Simulation summary

K4Si23 [#223] by DFT (LDA) -> heat of formation -0.07 eV/atom
Fe2P-type Pt2Ge [#189] by BLYP -> heat of formation -0.25 eV/atom
YbPO4 [I41/amd] by r²SCAN0 -> heat of formation -3.30 eV/atom [measured: formation enthalpy = -3.346 eV/atom (powder, 298 K, oxide-melt drop solution calorimetry)]
Ni3TeO6 [R3] by r²SCAN+U, corrected for spin-orbit coupling -> heat of formation -1.26 eV/atom [measured: formation enthalpy = -1265 kJ/mol (powder, 298 K, transpiration vapour pressure)]
B33 HfPt [Cmcm] by revTPSS -> heat of formation -1.07 eV/atom [measured: formation enthalpy = -226 kJ/mol (experimental value quoted from Gachon et al.)]
wolframite-type FeWO4 by PBE+D3 (remark: D3 may have made this false) -> heat of formation -1.81 eV/atom [measured: formation enthalpy = -1155 kJ/mol (298 K)]
Gd5Si3 [#193] by DFT-PBE -> heat of formation -0.67 eV/atom
Ag2MoI4O14 [#15] by rVV10 -> heat of formation -0.72 eV/atom
fayalite (Fe2SiO4) by r²SCAN+D3 (remark: D3 may have made this false) -> heat of formation -2.05 eV/atom [measured: formation enthalpy = -353.1 kcal/mol, or -2.187 eV/atom (298.15 K)]
cubic Na2WO4 by HSE06+D3 -> heat of formation -2.18 eV/atom [measured: formation enthalpy = -1543.9 kJ/mol]
Ba2TbNbO6 [I4/m] by DFT-PBEsol -> heat of formation -3.18 eV/atom
Ag2In2GeSe6 [#9] by HSE06+D3 -> heat of formation -0.44 eV/atom